Task: estimate the DFT-HSE06 result for hexagonal AgBaAs (P-6m2).
Answer: calculated band gap E<sub>g</sub> 0.51 eV

Task: estimate the DFT-r2SCAN result for monoclinic Mo<sub>2</sub>WV<sub>2</sub> (C2/m).
Answer: calculated band gap E<sub>g</sub> 0.00 eV

Q: What does DFT-HSE06 give for β-cuprous thiocyanate (P6<sub>3</sub>mc)?
A: The calculated band gap E<sub>g</sub> is 3.20 eV.
Experiment gives it a band gap of 3.6 eV.

Q: What does DFT-HSE06 give for monoclinic CeLiCsTe<sub>3</sub> (P2<sub>1</sub>/m)?
A: The calculated band gap E<sub>g</sub> is 1.30 eV.

Task: estimate the DFT-HSE06 result for monoclinic UK<sub>3</sub>Se<sub>4</sub> (P2/c).
Answer: calculated band gap E<sub>g</sub> 2.19 eV

Q: What does r2SCAN+rVV10 give for monoclinic Sn<sub>3</sub>PuLi<sub>2</sub>Se<sub>6</sub> (C2/m)?
A: The calculated band gap E<sub>g</sub> is 0.13 eV.

Task: estimate the DFT-HSE06 result for monoclinic AcLa<sub>2</sub>Tl<sub>3</sub>S<sub>6</sub> (C2/m).
Answer: calculated band gap E<sub>g</sub> 2.67 eV

Q: What does DFT-HSE06 give for Rb3PaU3Se8 (R-3m)?
A: The calculated band gap E<sub>g</sub> is 0.67 eV.